Computed values

ordered In0.25Ga0.75P0.25As0.75 (Pmm2) / vdW-DF3-opt1 / volume: 23.5 Å3/atom
In2YMgO (P4/mmm) / MACE-MPA-0 (machine-learned potential) / volume: 23.1 Å3/atom
NbGe (P63/mmc) / SevenNet-0 (machine-learned potential) / volume: 18.1 Å3/atom
Sb2S3 (P21/c), +0.8% biaxial strain in the (010) plane / r2SCAN+D3(BJ) / volume: 26.4 Å3/atom; vs experiment: unstrained Sb2S3 (Pnma): volume = 24.16 Å³/atom (diffraction)
Mo4Ta (R-3m) / DFT (r2SCAN) / volume: 16.0 Å3/atom
NiCoGe4 (R-3m), at p = 7.5 GPa / hybrid DFT (HSE06) / volume: 14.0 Å3/atom
SnCu5Si (P4/mmm) / vdW-DF / volume: 15.3 Å3/atom
Zn3Sr2 (P-3m1) / vdW-DF-cx / volume: 27.1 Å3/atom
PbSi3 (C2/m) / hybrid DFT (HSE06) / volume: 24.2 Å3/atom
InNa3I2Cl4 (P-1) / DFT (r2SCAN) / volume: 29.5 Å3/atom
BaCa2SeO6 (R-3), -2% biaxial strain in the (0001) plane / DFT (r2SCAN) / volume: 13.8 Å3/atom
TiZrHfBa3O9 (P3m1) / DFT (LDA) / volume: 13.5 Å3/atom
GaAuZr (P63/mmc) / DFT (r2SCAN) / volume: 18.2 Å3/atom
C15 Cr2Ta / SevenNet-l3i5 (machine-learned potential) / volume: 13.9 Å3/atom; vs experiment: Cr2Ta (P63/mmc): volume = 14.11 Å³/atom (diffraction)
BeSr2As2 (Cmc21) / DFT (r2SCAN) / volume: 26.7 Å3/atom
GaGe2Sb (I-42d) / SevenNet-l3i5 (machine-learned potential) / volume: 26.8 Å3/atom